Calculated properties

| crystal | symmetry | system | method | remark | highest-frequency Γ mode without LO–TO splitting [cm^-1] | measured |
|---|---|---|---|---|---|---|
| InSc2YN4 | I-4m2 | +1% equibiaxial strain in (001) | PBE | without LO-TO splitting | 507 | - |
| GaAlSb2 | P3m1 | - | PET-OMat-S (machine-learned potential) | without LO-TO splitting | 303 | - |
| CuCaOTe | Pmmm | - | PBE+D4 | without LO-TO splitting | 383 | - |
| ordered Al0.75Ga0.25P | P-43m | +1.5% [001] uniaxial strain, lateral dimensions fixed | PBEsol | without LO-TO splitting | 427 | - |
| germanium monoselenide | - | two-dimensional (2D) nanosheet, uniaxial Δa/a_0 = +2.25%, with a the shortest lattice vector | LDA | without LO-TO splitting | 240 | - |
| ceria (cerium(IV) oxide) | - | - | MACE-MPA-0 (machine-learned potential) | without LO-TO splitting | 410 | highest zone-centre phonon 464 cm⁻¹ (cubic fluorite, ceramic, 300 K, Raman scattering) |
| Ti2SnO6 | C222 | - | PBEsol | without LO-TO splitting | 956 | - |
| ordered Mg0.5Zn0.5O | P3m1 | -2.25% equibiaxial strain in (0001) | PBEsol | without LO-TO splitting | 556 | - |
| Zn4GaAl7 | R3m | - | MACE-MPA-0 (machine-learned potential) | without LO-TO splitting | 251 | - |
| Nb2Zr2HfN5 | R3m | - | MACE-MPA-0 (machine-learned potential) | without LO-TO splitting | 483 | - |
| ordered Ge0.25Si0.75 | R3m | - | GFN1-xTB (tight binding) | without LO-TO splitting | 442 | Ge0.25Si0.75 (diamond-type random alloy, Fd-3m): highest zone-centre phonon 502 cm⁻¹ (film, 300 K, Raman scattering) |
| AsAlNP | R3m | - | PBE | without LO-TO splitting | 638 | - |
| Tc2ThSi2 | I4/mmm | - | r2SCAN | doubtful: the k-mesh, or the interpolation on it, may be too coarse; without LO-TO splitting | 389 | - |
| VHfO4 | I-4m2 | - | PET-OMat-S (machine-learned potential) | without LO-TO splitting | 655 | - |
| Al2InGaO6 | P-3m1 | - | MACE-MPA-0 (machine-learned potential) | without LO-TO splitting | 704 | - |
| 2H-carborundum | - | +1.5% equibiaxial strain in (0001), other strain components zero | CHGNet 0.3.0 (machine-learned potential) | without LO-TO splitting | 634 | unstrained SiC (3C (zinc blende), F-43m): highest zone-centre phonon 797.5 cm⁻¹ (292 K, FTIR reflectance) |
| rutile stannic oxide | P42/mnm | sheared by +0.75% between the [100] and [001] axes | PBE | without LO-TO splitting | 708 | unstrained SnO2 (rutile, P42/mnm): highest zone-centre phonon 776 cm⁻¹ (single crystal, B2g, Raman) |
| In3AlSbAs3 | P3m1 | - | r2SCAN | without LO-TO splitting | 314 | - |
| CdMg3Te4 | Cm | - | PET-OMat-S (machine-learned potential) | without LO-TO splitting | 267 | - |
| HfGeSi2O8 | Immm | - | LAK | without LO-TO splitting | 938 | - |
| CsGeBrCl2 | P4/mmm | - | PET-OMat-S (machine-learned potential) | without LO-TO splitting | 91 | - |
| AgI | Fm-3m | - | PBE+D3(BJ)+SOC | without LO-TO splitting | 70 | AgI (P63mc): highest zone-centre phonon 112 cm⁻¹ (nanostructure, Raman scattering) |
| ordered Si0.5Ge0.5 | R3m | +0.5% equibiaxial strain in (0001) | PBE | without LO-TO splitting | 443 | Si0.5Ge0.5 (diamond-type random alloy, Fd-3m): highest zone-centre phonon 490 cm⁻¹ (film, 300 K, Raman scattering) |
| TaZr3C4 | P-6m2 | - | LDA | without LO-TO splitting | 691 | - |
| HfZr2SiN4 | Pmm2 | - | SevenNet-l3i5 (machine-learned potential) | without LO-TO splitting | 602 | - |
| InCuCs2I6 | Fm-3m | under 4 GPa | PBE+D3 | without LO-TO splitting | 162 | - |
| ZrHf2Sr3O9 | P-3m1 | - | SevenNet-0 (machine-learned potential) | without LO-TO splitting | 817 | - |
| rhombohedral arsenic | - | - | PBEsol | without LO-TO splitting | 234 | highest zone-centre phonon 255.7 cm⁻¹ (single crystal, Raman scattering at room temperature) |
| ScBN2 | P3m1 | - | PBE | without LO-TO splitting | 1103 | - |
| cerium hexaboride | Pm-3m | - | PET-OMat-S (machine-learned potential) | without LO-TO splitting | 1293 | highest zone-centre phonon 1271 cm⁻¹ (single crystal, 300 K, Raman scattering) |
| EuH2 | Fm-3m | - | PBEsol | without LO-TO splitting | 962 | - |
| NbLi2AsO6 | R3 | - | MACE-MPA-0 (machine-learned potential) | without LO-TO splitting | 689 | - |